With DFT-r2SCAN, we obtain for the (001) face of tetragonal tungsten digermanide (space group I4/mmm, #139) a work function of 4.6 eV.
Calculations on InSb2Te4 (space group R-3m) (wavelength: 350, thickness: 10) with r2SCAN+rVV10, for the best-conducting or the mean polarisation yield a photon energy at which transitions between bands give an ε2 of 1 for the best-conducting or the mean polarisation of 0.33 eV.
With DFT-HSE06, we obtain for monoclinic LiVF₅ (space group C2/c, #15) a computed least direct gap of 3.19 eV.
With G0W0@r2SCAN, we obtain for orthorhombic Li₂BaSi (space group Pmmn, #59) a lifetime of electrons at 2 eV by G0W0 of 6.4 fs, an inelastic mean free path of electrons at 2 eV by G0W0 of 2.8 nm, an inelastic mean free path of electrons at 5 eV by G0W0 of 0.6 nm, a lifetime of holes at 2 eV by G0W0 of 3.5 fs and an inelastic mean free path of holes at 2 eV by G0W0 of 1.1 nm.
Calculations on hexagonal Zr₃O (space group P6₃22, #182) with DFT-r2SCAN yield a width of the hyperbolic range of photon energy of 0.00 eV, a chroma C* of 3, a lightness L* of 77.9, a redness a* of -3, a yellowness b* of 0.0 and a least plasma energy over polarisations of 1.86 eV.
Calculations on the (331) surface of In8SbAs7 (space group F-43m) with DFT-r2SCAN yield a surface energy of 0.7 J/m².
With DFT (LDA), we obtain for cubic NiInSb (space group F4̄3m, #216) a bulk modulus of 104 GPa.
With r2SCAN with the gap of HSE06, with independent particles, we obtain for tausonite (STO) a highest principal refractive index at 450 nm of 2.40.
With DFT-r2SCAN, we obtain for cadmium telluride a computed Kane energy of the transition across the least direct gap of 12.11 eV.
Calculations on cubic ZrAuIn (space group F4̄3m, #216) with r2SCAN+rVV10 yield a bulk modulus of 123 GPa.
Calculations on Rh2SnSb (space group Pmc21) with r2SCAN+rVV10 yield a width of the hyperbolic range of photon energy of 0.02 eV, a chroma C* of 5, a lightness L* of 77.1, a redness a* of 1, a yellowness b* of 5 and a least plasma energy over polarisations of 2.61 eV.
With DFT-r2SCAN, we obtain for the (0001) surface of ScAuGe (space group P63mc) a surface energy of 1.3 J/m².
Calculations on tetragonal lanthanum copper oxytelluride (space group P4/nmm, #129) with a fit to the RPA's screening (on r2SCAN's bands) yield an inverse range of the screening of 1.31 Å⁻¹.
Calculations on rhombohedral Bi₂Ge₃Te₆ (space group R3m, #160) with r2SCAN+rVV10 yield a density of 6.93 g/cm³, an energy above competing phases of 58 meV/atom, a cohesive energy of 3.05 eV/atom and a states at Fermi level of 0.10 per eV per atom. Experimentally, it has a density of 7.15 g/cm³ (directly measured density).
Calculations on rhombohedral ZnGaPS (space group R3m, #160) with r2SCAN's bands fitted to HSE06's (with spin-orbit coupling) yield a band gap of the bands used, in HSE06 with spin-orbit coupling of 2.76 eV.
Calculations on orthorhombic dicalcium germanide with DFT-r2SCAN yield a volume of 28 Å³ per atom. Experimentally, Ca2Ge (P63mc) has a volume of 31.39 Å³/atom (diffraction).
With HSE06 with spin-orbit coupling where it matters, at 300 K, we obtain for rhombohedral ThZnAsN (space group R3̄m, #166) a density-of-states mass of the electrons in HSE06 of 0.44 mₑ.
With r2SCAN+rVV10, we obtain for Sc3MgAu4 (space group R-3m) a density of 10.51 g/cm³, an energy above competing phases of -4 meV/atom, a cohesive energy of 4.50 eV/atom and a states at Fermi level of 0.47 per eV per atom.
Calculations on hexagonal Ti₂Ge (space group P6̄2m, #189) with r2SCAN, for the best-conducting or the mean polarisation (remark: above a zero of ε1 at 0.76 eV that is too damped to count) yield an energy of the lowest plasmon for the best-conducting or the mean polarisation of 18.23 eV.
With r2SCAN+U, we obtain for tondiite Cu₃Mg(OH)₆Cl₂ (temperature: 300, grain: 50) a share of the heat-carrying phonons' scattering that is by four-phonon collisions at 300 K by the Boltzmann equation in r2SCAN+U of 14.0 %, a free path beyond which half of the heat is carried at 300 K by the Boltzmann equation in r2SCAN+U of 33.3 nm and a share of the lattice thermal conductivity in r2SCAN+U at 300 K that is left in grains of 50 nm of 60.2 %.
With DFT-r2SCAN, we obtain for Y2FeCrO6 (space group P21/c) a largest atomic moment of 3.81 μB, a magnetisation of 0.00 T and a lead of parallel spins over the best other order of -133 meV per magnetic atom.
Calculations on the (110) face of orthorhombic Cu₃Se₂S (space group Cmcm, #63) with DFT-r2SCAN yield a surface energy of 0.4 J/m².
With DFT-r2SCAN, we obtain for the (230) face of orthorhombic ordered Mg₀.₇₅Zn₀.₂₅Se (space group Pmn2₁, #31) a surface energy of 0.5 J/m².
Calculations on hexagonal yttrium heptatantalate (space group P6̄c2, #188) with DFT-HSE06 yield a volume of 12 Å³ per atom.